Li3VO4 (Pmn21) by r²SCAN+U => volume 10.5 Å³/atom; vs experimental value: volume 10.65 Å³/atom (diffraction)
Ba3Lu2Au2O5 (I4/mmm) by HSE06+D3 => volume 19.4 Å³/atom
(PCl3)(P4O9) (Cm) by DFT-r2SCAN => volume 19.6 Å³/atom
Ta7GeTe2 (Pmma) by DFT-PBE => volume 20.6 Å³/atom
KI3 (R-3m) by DFT-PBE => volume 62.9 Å³/atom
CoMnO3 (Im-3) by DFT-r2SCAN => volume 9.1 Å³/atom
LiSeO3F (P1) by DFT-r2SCAN => volume 17.8 Å³/atom
CaCdF4 (P4/mmm) by DFT-r2SCAN => volume 13.2 Å³/atom